Calculated properties

Q: What does DFT-PBE give for intermetallic CuAl5 (R-3c) (cell parameters taken from MoAl5)?
A: The average DOS within approximately ±0.4 eV of the Fermi level is 0.413 states/eV per atom.

Q: What does PBE+D3 give for wurtzite ZnS (P63mc)?
A: The V/N is 19.5 Å^3/atom.
When it is measured, the volume is 19.81 Å³/atom (diffraction).